Benchmark for K3HSe2O8 (C2/c)

Volume: calculated: r2SCAN meta-GGA 15.42 Å³/atom; r2SCAN+rVV10 14.89 Å³/atom | measured: 15.53 Å³/atom (diffraction)